ZnCdK₂As₂ (No. 187)
functional: rVV10
volume: 29.2 Å³/atom

indium(II) sulfide (No. 225)
functional: SevenNet-l3i5 (machine-learned potential)
volume: 22.5 Å³/atom
experimental value: InS (Pnnm): volume 23.29 Å³/atom (diffraction)

In2SeS (P-3m1), P3m1 order with 0% unlike pairs
functional: PBE+D3(BJ)
volume: 27.9 Å³/atom

ordered Ta₀.₅Nb₀.₅O₂ (No. 65)
functional: PET-OMat-S (machine-learned potential)
volume: 12.2 Å³/atom

TaHf₄C₅ (No. 166)
functional: PET-OMAD-S (machine-learned potential)
volume: 11.9 Å³/atom

alpha-AuTi3 (Pm-3m)
functional: PBEsol
volume: 16.2 Å³/atom
experimental value: volume 17.83 Å³/atom (diffraction)

zirconium oxide (No. 137), (110)-plane biaxial strain: -1%
functional: PET-OMAD-S (machine-learned potential)
volume: 10.9 Å³/atom
experimental value: unstrained ZrO2 (P42/nmc): volume 11.13 Å³/atom (diffraction)

SnCdSb₂ (No. 156), ε_[0001] = +2%, uniaxial
functional: vdW-DF-C09
volume: 35.4 Å³/atom

Mo₄Cu₄NaK₃N₈ (No. 119), under 1.5 GPa
functional: PET-OMAD-S (machine-learned potential)
volume: 15.5 Å³/atom

LiPdZn2 (Fm-3m), at 5 GPa
functional: r²SCAN
volume: 13.1 Å³/atom

alpha-lithium metaborate, under 6 GPa
functional: PBEsol
volume: 8.0 Å³/atom
experimental value: LiBO2 (P21/c) at ambient pressure: volume 9.26 Å³/atom (diffraction)

ordered PbS₀.₅Se₀.₅ (No. 2), C2/m ordering
functional: LDA
volume: 26.3 Å³/atom

IrFe (R-3m)
functional: PBEsol
volume: 12.8 Å³/atom

PtSn₂Se₆ (No. 164), under 4.5 GPa
functional: PBE+D3(BJ)
volume: 21.5 Å³/atom

ordered GeS₀.₂₅Se₀.₇₅ (No. 123)
functional: PBEsol
volume: 20.9 Å³/atom

ordered Sn₀.₂₅Ge₀.₆₂₅Si₀.₁₂₅ (No. 121), (001)-plane biaxial strain: +1%
functional: PBEsol
volume: 25.5 Å³/atom

Sn₂CuAg₅ (No. 25)
functional: PBE
volume: 18.7 Å³/atom

BaMg14Ga (Amm2), -0.5% biaxial strain in the (010) plane
functional: LDA
volume: 23.1 Å³/atom

Cd6S5Se (Cm)
functional: PBEsol
volume: 25.4 Å³/atom

ZrTiV2N4 (P2/m)
functional: PBE
remark: doubtful
volume: 9.8 Å³/atom

MoW₃Se₂Te₆ (No. 6)
functional: PBE+D3(BJ)
volume: 23.7 Å³/atom

PbSn₃Ga₄ (No. 121)
functional: RPBE
volume: 26.2 Å³/atom

ordered In₀.₅Ga₀.₅As (No. 39), ε_[001] = -1%, uniaxial
functional: PBEsol
volume: 25.4 Å³/atom

ordered Hf₀.₅Ti₀.₅O₂ (No. 115)
functional: PBEsol
volume: 10.3 Å³/atom